crystal & symmetry & case & method & remark & result & observed \\
\hline
Hf2CN & R-3m & neutral C vacancy, 28-atom cell, from the pure elements & PW91 & doubtful: it includes the strain energy of another functional's geometry & formation energy 2.14 eV & - \\
monoclinic AlGa2As3 & Cm & neutral Ga vacancy, 36-atom host supercell & r2SCAN & - & mean outward shift of the defect site's first shell of neighbours -0.120 Å; largest shift of a host atom 0.125 Å & - \\
tetragonal rutile vanadium dioxide & - & - & PBE & - & volume 10.1 Å³/atom & volume = 9.77 Å³/atom (diffraction) \\
FeB-type hafnium monosilicide & - & (100)-oriented surface, 13.7-Å-thick slab & r2SCAN & - & work function 2.67 eV & - \\